{"formula": "D022 VPt3", "sg": "I4/mmm", "case": "-3% uniaxial strain along [110]", "xc": "DFT-PBE", "net magnetic moment [μB per atom]": 0.1, "measured": "unstrained VPt3 (I4/mmm): saturation moment per atom 0.025 μB (4.2 K, high-field magnetization to 150 kOe)"}
{"formula": "CrTe₂ (chromium ditelluride)", "sg": "Pa3̄", "xc": "rSCAN", "net magnetic moment [μB per atom]": 0.9, "measured": "CrTe2 (P-3m1): saturation moment per atom 0.7 μB (magnetisation)"}